optB88-vdW predicts that orthorhombic Nb₂Cu (Fmmm) has a computed energy band gap of 0.00 eV.

HLE17 predicts that orthorhombic calcium magnesium oxide (CaMgO₂) (Pmmn) (biaxial ε∥ = +2.4%, (001) plane) has a computed energy band gap of 4.97 eV.

HSEsol+SOC predicts that Ti2Ag2NiCuZn2 (P-4m2) has a computed energy band gap of 0.00 eV.

Experimentally, YPtSb (F-43m) has a band gap of 0.16 eV (high-temperature resistivity). r2SCAN0 gives half-Heusler yttrium platinum antimonide a computed energy band gap of 1.56 eV.

LDA gives orthorhombic Sc₂Ga₃N₅ (Imm2) a computed energy band gap of 2.47 eV.

HSE06 gives tetragonal AgMg₂GaO₄ (I4̄2m) (strained +3.38% in shear between [001] and [100]) a computed energy band gap of 2.44 eV.

LMBJ predicts that MgCu2HfTe4 (I-42m) (-1% biaxial strain in the (001) plane) has a computed energy band gap of 1.21 eV.

PBEsol gives monoclinic Au₂CaSiSe₂Te₂ (C2) a computed energy band gap of 0.00 eV.

HSE06 gives tetragonal Mo₂Co₂PtNi (P4/mmm) (using the Fe₂Co₂PtNi cell parameters) a computed energy band gap of 0.00 eV.

r2SCAN gives CaAsPN4 (Cc) a computed energy band gap of 3.54 eV.

DD-RSH-CAM gives monoclinic Li₂CdSiSe₂Te₂ (C2) a computed energy band gap of 2.71 eV.

SCAN predicts that Sn2Si2CGe3 (Amm2) (at 6 GPa) has a computed energy band gap of 0.00 eV.

r2SCAN+rVV10 gives monoclinic La₂YF₃At₆ (Cm) a computed energy band gap of 2.37 eV.

LDA gives cubic BaSrAuBi (F4̄3m) a computed energy band gap of 0.32 eV.

vdW-DF2 predicts that rhombohedral Y₆WO₁₂ (R3̄) has a computed energy band gap of 2.84 eV.

rVV10 gives MgNbI4 (R-3m) a computed energy band gap of 0.00 eV.

HISS+SOC gives CaIrAl4Si2 (P4/mmm) a computed energy band gap of 0.00 eV.

HISS+SOC predicts that BaSrBiAsO6 (R3) has a computed energy band gap of 2.97 eV.

Measurements on unstrained RbIO3 (R3m) find a band gap of 4.0 eV (powder). HSE06 predicts that RbIO3 (R3m) (on the lattice of CsIO3) has a computed energy band gap of 4.43 eV.

revM06 gives Ba3SrSbBr5 (Imm2) a computed energy band gap of 3.21 eV.

MGGAC gives Zr2S3Te (P3m1) (on the lattice of Pt2S3Te) a computed energy band gap of 0.00 eV.

vdW-DF3-opt1 predicts that orthorhombic BaScLiSSe₂ (Cmcm) (biaxial ε∥ = +2%, (100) plane) has a computed energy band gap of 1.19 eV.

GW (G₀W₀@HSE06) predicts that tetragonal RbAlSe₂ (I4/mcm) has a computed energy band gap of 4.71 eV.

PBEsol+DMFT gives monoclinic MnFe₂Co₃ (P2/m) a computed energy band gap of 0.00 eV.

Experiment gives BeO (P63mc) at ambient pressure a band gap of 10.5 eV. PBEsol predicts that wurtzite beryllium oxide (pressure: 2 GPa) has a computed energy band gap of 7.56 eV.

r2SCAN predicts that orthorhombic Sc₃As₂S (Immm) (biaxial ε∥ = -3%, (100) plane) has a computed energy band gap of 0.00 eV.

In experiments on LaSe2 (P21/c), the band gap is 1.06 eV (film, optical transmission). optB88-vdW gives orthorhombic lanthanum diselenide (LaSe₂) (Immm) (biaxial ε∥ = +0.75%, (010) plane) a computed energy band gap of 0.73 eV.

r2SCAN+SOC predicts that hexagonal TaTe (P6̄m2) has a computed energy band gap of 0.00 eV.

mBEEF predicts that NbPd2 (C2/m) has a computed energy band gap of 0.00 eV.

PBEsol predicts that trigonal Cd₅HgS₄Te₂ (P3m1) has a computed energy band gap of 0.00 eV.

HSE06 gives ScGaN2 (R-3m) (+2% uniaxial strain along [0001]) a computed energy band gap of 2.60 eV.

HSE06 gives orthorhombic CoSnPb (Ima2) a computed energy band gap of 0.00 eV.